First-principles data

According to DFT (r2SCAN), Cl substituting for Te in a sheet of Si2Te (1 in 8) has an a-axis lattice constant of 3.788 angstrom, a unit-cell parameter b of 4.018 angstrom, a thickness between the outermost atoms of 7.338 angstrom, a mean dopant–neighbour distance over the 2 closest atoms of 2.342 angstrom and a relative variation of the area per atom of -0.567 %.

According to DFT (r2SCAN), vanadium incorporated on the Te sublattice in Li2MnTeO6 (space group R3, no. 146) (sublattice concentration 1/4) has an a-axis lattice constant of 4.961 angstrom, a unit cell dimension c of 13.09 angstrom, a mean dopant–neighbour distance over the 6 closest atoms of 1.906 angstrom and an atomic volume change ΔΩ/Ω0 of -0.749 %.

At the r²SCAN+D3(BJ) level, MoReS3Se (space group Pmm2, no. 25) shows an a-axis lattice constant of 3.175 angstrom, a unit-cell parameter b of 12.45 angstrom and a unit cell dimension c of 5.550 angstrom.

At the DFT (r2SCAN) level, Mg2Ni3As (space group R-3m, no. 166) shows an a-axis lattice constant of 4.997 angstrom and a unit cell dimension c of 11.18 angstrom.

According to DFT (r2SCAN), Tl incorporated on the In sublattice in InSnVBr6 (space group P312, no. 149) (sublattice concentration 1/6) has an a-axis lattice constant of 7.110 angstrom, a unit cell dimension c of 6.980 angstrom, a mean dopant–neighbour distance over the 6 closest atoms of 3.289 angstrom and an atomic volume change ΔΩ/Ω0 of 0.381 %.

At the DFT (r2SCAN) level, Si incorporated on the Cr sublattice in TiCr2 (space group Fd-3m, no. 227) (sublattice concentration 1/16) shows an a-axis lattice constant of 6.825 angstrom, a mean dopant–neighbour distance over the 6 closest atoms of 2.452 angstrom and an atomic volume change ΔΩ/Ω0 of 0.066 %.

According to DFT (PBEsol), Mn substituting for Co in CoCu7 (space group P4/mmm) (1 in 4) has an a-axis lattice constant of 3.569 angstrom, a unit cell dimension c of 7.099 angstrom, a mean dopant–neighbour distance over the 12 closest atoms of 2.536 angstrom and an atomic volume change ΔΩ/Ω0 of 0.818 %.

According to DFT (r2SCAN), Au12Ag3Zn (space group P4/mmm, no. 123) has an a-axis lattice constant of 4.123 angstrom and a unit cell dimension c of 16.24 angstrom.

According to DFT (r2SCAN), Zr3RhCu2Al3 (space group P-62m, no. 189) has an a-axis lattice constant of 6.554 angstrom, a unit cell dimension c of 4.061 angstrom, a calculated density of 6.426 g/cc, a mean nearest-neighbour (NN) spacing of 2.604 angstrom and an average distance between Zr and its 15 nearest neighbours of 3.080 angstrom.

According to DFT (r2SCAN), LiTaRuSi (space group F-43m, no. 216) has an a-axis lattice constant of 6.008 angstrom.

According to DFT (r2SCAN), Ba2TiTaO6 (space group Fm-3m, no. 225) has an a-axis lattice constant of 8.100 angstrom.

According to DFT (r2SCAN), Mg incorporated on the In sublattice in Cu2In (space group Fd-3m, no. 227) (sublattice concentration 1/8) has an a-axis lattice constant of 7.040 angstrom, a mean dopant–neighbour distance over the 16 closest atoms of 2.928 angstrom and an atomic volume change ΔΩ/Ω0 of -0.703 %.

At the r²SCAN+D3(BJ) level, Zn substituting for Ga (4-fold site) in Ga2Se3 (space group C2/m) (1 in 12) shows an a-axis lattice constant of 13.42 angstrom, a unit-cell parameter b of 3.635 angstrom, a unit cell dimension c of 10.35 angstrom, a mean dopant–neighbour distance over the 4 closest atoms of 2.467 angstrom and an atomic volume change ΔΩ/Ω0 of -0.086 %.

At the DFT (r2SCAN) level, Sr incorporated on the La sublattice (3-fold site) in La7Pt2Te2 (space group Imm2, no. 44) (sublattice concentration 1/21) shows an a-axis lattice constant of 4.163 angstrom, a unit-cell parameter b of 16.74 angstrom, a unit cell dimension c of 10.20 angstrom, a mean dopant–neighbour distance over the 3 closest atoms of 3.416 angstrom and an atomic volume change ΔΩ/Ω0 of 0.605 %.

According to DFT (r2SCAN), Y4Zn3Sn (space group R-3m, no. 166) has an a-axis lattice constant of 5.096 angstrom and a unit cell dimension c of 25.24 angstrom.

At the DFT (r2SCAN) level, Mg2LaPd (space group Cmcm, no. 63) shows an a-axis lattice constant of 4.364 angstrom, a unit-cell parameter b of 10.47 angstrom, a unit cell dimension c of 8.326 angstrom, a calculated density of 5.132 g/cc, a mean nearest-neighbour (NN) spacing of 2.845 angstrom and an average distance between Pd and its 9 nearest neighbours of 2.912 angstrom.

At the DFT (PBEsol) level, SrAg4 (space group Fmmm, no. 69) shows an a-axis lattice constant of 6.070 angstrom, a unit-cell parameter b of 6.090 angstrom, a unit cell dimension c of 12.09 angstrom, a calculated density of 7.716 g/cc, a mean nearest-neighbour (NN) spacing of 2.818 angstrom and an average distance between Sr and its 16 nearest neighbours of 3.513 angstrom.

At the DFT (r2SCAN) level, In3AlAs4 (space group P-4m2, no. 115) shows an a-axis lattice constant of 4.239 angstrom and a unit cell dimension c of 12.00 angstrom.

As measured, ZrB2 (P6/mmm) has a = 3.17 Å (AlB2 type). According to DFT (r2SCAN), AlB2-type zirconium diboride has an a-axis lattice constant of 3.166 angstrom and a unit cell dimension c of 3.553 angstrom.

At the DFT (r2SCAN) level, Na incorporated on the Ca sublattice in CaAgTaS4 (space group Cmcm, no. 63) (sublattice concentration 1/4) shows an a-axis lattice constant of 7.699 angstrom, a unit-cell parameter b of 11.42 angstrom, a unit cell dimension c of 8.015 angstrom, a mean dopant–neighbour distance over the 6 closest atoms of 2.837 angstrom and an atomic volume change ΔΩ/Ω0 of -0.298 %.

According to DFT (r2SCAN), Ti2V4W3 (space group P-3m1, no. 164) has an a-axis lattice constant of 4.370 angstrom, a unit cell dimension c of 8.047 angstrom, a calculated density of 10.62 g/cc, a mean nearest-neighbour (NN) spacing of 2.650 angstrom and a min. internuclear distance of 2.643 angstrom.

Measurements on CoPt (P4/mmm) find a = 2.691, c = 3.684 Å (diffraction). Measurements on CoPt (phase not stated) find a density of 15.7 g/cm³ (X-ray density). At the DFT (PBEsol) level, L10 CoPt (space group P4/mmm, no. 123) shows an a-axis lattice constant of 2.656 angstrom, a unit cell dimension c of 3.661 angstrom, a calculated density of 16.33 g/cc, a mean nearest-neighbour (NN) spacing of 2.623 angstrom and an average distance between Co and its 12 nearest neighbours of 2.634 angstrom.

According to DFT (r2SCAN), Mg3Ag3Zn2 (space group Immm, no. 71) has an a-axis lattice constant of 3.327 angstrom, a unit-cell parameter b of 4.513 angstrom, a unit cell dimension c of 18.23 angstrom, a calculated density of 6.399 g/cc, a mean nearest-neighbour (NN) spacing of 2.743 angstrom and a min. internuclear distance of 2.681 angstrom.

According to r²SCAN+D3(BJ), Ga8Te5Se3 (space group Pm, no. 6) has an a-axis lattice constant of 6.828 angstrom, a unit-cell parameter b of 3.959 angstrom, a unit cell dimension c of 16.74 angstrom, a calculated density of 5.259 g/cc, a mean nearest-neighbour (NN) spacing of 2.502 angstrom and a conventional-cell β of 90.74 °.